DFT results

Compound	Symmetry	System	Method	Remark	Result	measured
(110) tetragonal MgZnO2 surface	P4/mmm	slab thickness = 4.3 Å	PBE0@PBE	doubtful: the step to a band edge, which was taken from another method's bands, may not hold here	calculated E_g 3.6 eV	Mg0.5Zn0.5O (alloy): band gap 4.5 eV (film)
monoclinic TiCrS4	P2/m	2D sheet, number of layers: 2	rev-vdW-DF2	-	cleavage energy E_cl 0.4 J m-2	-
(10-10) hexagonal NiSe surface	P63/mmc	slab thickness = 6.3 Å	r2SCAN meta-GGA	-	work function Φ 5.2 eV	-
(010) orthorhombic Ti2CN surface	Pmmn	slab thickness = 8.5 Å	r2SCAN meta-GGA	-	calculated E_g 0.0 eV	-
(0001) hexagonal Y2O3 surface	P-3m1	slab thickness = 5.9 Å	DFT-LDA	-	surface energy 1.1 J m-2	Y2O3 (cubic, Ia-3): mean surface energy 1.66 J/m² (surface enthalpy)
heazlewoodite (Ni3S2)	-	(0001) face, slab thickness = 4.8 Å	r2SCAN meta-GGA	-	work function Φ 5.4 eV	-
rhombohedral CoNiGe4	R-3m	neutral germanium-on-cobalt antisite (Ge_Co), 24-atom supercell	DFT (PBEsol)	-	average nearest-neighbor outward relaxation at the defect site 0.158 angstrom; maximum displacement of a host atom from its unrelaxed position 0.167 angstrom	-
orthorhombic ZnGeN2	Pna21	-	DFT (PBEsol)	-	volume per atom 11 Å3/atom	volume 11.40 Å³/atom (diffraction)
(110) zinc-blende AlAs surface	F-43m	slab thickness = 10.0 Å	r2SCAN meta-GGA	-	surface energy 0.9 J m-2	-
hexagonal WMoB4	P-6m2	vanadium incorporated on the tungsten sublattice, x_V = 25%	RPBE	-	near-Fermi-level density of states (DOS, window half-width ≈ 0.4 eV) 0.310 states/eV per atom	-
orthorhombic Mo2AsP	Pmc21	-	DFT-LDA	doubtful: it includes the strain energy of another functional's geometry	enthalpy of formation -0.4 eV per atom	-
monoclinic MgCdZn4O6	Cm	neutral magnesium-on-zinc antisite (Mg_Zn) (site 3 of 4), 24-atom supercell	HSE06@PBE	-	calculated width of the largest electronic gap close to E_F 2.491 eV; calculated HOMO-LUMO gap 2.491 eV	-
trigonal Ba2Sr3Ta2Nb2O15	P3m1	-	r2SCAN meta-GGA	-	electron band mass 0.82 mₑ	-
(11-20) trigonal MnTiAsSb surface	P3m1	slab thickness = 3.7 Å	DFT (PBE)	-	work function Φ 5.0 eV	-
YScIn2N4	R-3m	-	HSEsol	-	calculated minimum direct band gap 3.040 eV	-
monoclinic Mg4HfZrO8	C2/m	neutral hafnium-on-magnesium antisite (Hf_Mg) (4-fold site), 28-atom supercell	r2SCAN meta-GGA	-	average nearest-neighbor outward relaxation at the defect site -0.054 angstrom; maximum displacement of a host atom from its unrelaxed position 0.209 angstrom	-
trigonal MoW2O9	P-3m1	-	PET-OMAD-S (machine-learned potential)	-	B_0 227 GPa	-
monoclinic SnGe2Si2	Cm	arsenic incorporated on the silicon sublattice (As_Si) (site 3 of 4), 1/12 substitution	r2SCAN meta-GGA	doubtful	substitution energy 0.1 eV	-
(110) Si-II surface	-	slab thickness = 11.8 Å	DFT (PBEsol)	-	mean nearest-neighbour (NN) spacing 2.442 angstrom; film thickness measured between the outermost atomic centers 10.04 angstrom; shortest interatomic distance 2.417 angstrom	-
monoclinic CoV2Se4	C2/m	-	DFT-LDA	-	near-Fermi-level density of states (DOS, window half-width ≈ 0.2 eV) 0.733 states/eV per atom	-
Zn2SiGeP4	I-4	-	r2SCAN meta-GGA	-	hole eff. mass (directional harmonic avg.) 0.271 mₑ	-
cubic Mg4SnSiO8	F-43m	-	rigid-ion Morse (force field)	-	B_0 149 GPa	-
orthorhombic tridymite (SiO2)	C2221	-	DFT (PBEsol)	-	unit cell dimension a 4.990 angstrom; b lattice parameter 8.841 angstrom; cell parameter along the c axis 8.320 angstrom	a = 5.034, b = 8.755, c = 8.212 Å (diffraction, on the paper's own axes)
RbCl	R-3m	Ba substituting for Rb, under +1% of biaxial strain in the (111) plane, 25% Ba	DFT (PBE)	doubtful	total spin magnetic moment of the cell 0.280 Bohr magnetons; largest on-site spin moment 0.036 Bohr magnetons	-